Computed values

Ba2CaWO6 (space group I4/m, tetragonal) by HISS → band gap calculated with HISS 5.04 eV, calculated difference between the lowest direct and fundamental band gaps (E_dir − E_g) in HISS 0.02 eV [measured: optical gap 3.6 eV (at room temperature, from the onset of optical absorption)]